DFT results

We ran HSE on chalcopyrite AgAlS<sub>2</sub> and found that its calculated E<sub>g</sub> is 3.16 eV. Measurements on it find a band gap of 3.19 eV (the energy of the direct band-edge exciton, at 300 K, by thermoreflectance spectroscopy, on a single crystal).

When V<sub>4</sub>CrFe (space group P4/mmm) is calculated with SCAN+rVV10, the cell volume per atom is 12.1 Å³ per atom.

We ran HSE on LaSc<sub>2</sub>Ga<sub>2</sub>N<sub>5</sub> (space group R-3m) (using the YSc<sub>2</sub>Ga<sub>2</sub>N<sub>5</sub> cell parameters) and found that its calculated E<sub>g</sub> is 0.99 eV.

We ran SOGGA on wurtzite CdO (space group P63mc) (+2% uniaxial strain along [1-100], other dimensions held) (remark: without LO-TO splitting) and found that its highest Γ-point phonon frequency is 416 cm-1. When unstrained CdO (rocksalt, Fm-3m) is measured, the highest zone-centre phonon is 262 cm⁻¹ (infrared measurements).

When V2GaC (space group P63/mmc) (-1.5% biaxial strain in the (0001) plane) is calculated with r²SCAN (remark: without LO-TO splitting), the highest Γ-point phonon frequency is 716 cm-1.

We ran GGA-PBEsol on Hf<sub>2</sub>Mo<sub>3</sub>Cr (space group R-3m) and found that its cell volume per atom is 16.7 Å³ per atom.

When Zr2InN (space group R3m) is calculated with GGA-PBEsol, the Debye temperature derived from elastic moduli is 430.5 K.

When pyrite-type GeO<sub>2</sub> is calculated with GGA-PBEsol, the wavenumber of the lowest-lying optical phonon at the Brillouin zone centre (negative if imaginary) is 176.0 cm-1.

We ran r2SCAN+SOC on LaLuZrGa<sub>2</sub> (space group I-4m2) (at 2 GPa) and found that its cell volume per atom is 24.2 Å³ per atom.

We ran MS1 on La<sub>2</sub>AgIn<sub>3</sub> (space group P3m1) (at 6 GPa) and found that its N(E) within ~0.2 eV of E<sub>F</sub> is 0.236 states/eV per atom.

We ran HSE on TlAlPAs (space group P-4m2) and found that its calculated direct gap E<sub>g</sub>,dir is 0.867 eV.

When Y<sub>3</sub>Sc<sub>2</sub>GaN<sub>6</sub> (space group C2/m) is calculated with optB86b-vdW (remark: doubtful: it includes the strain energy of another functional's geometry), the formation energy from the elements is -1.63 eV per atom.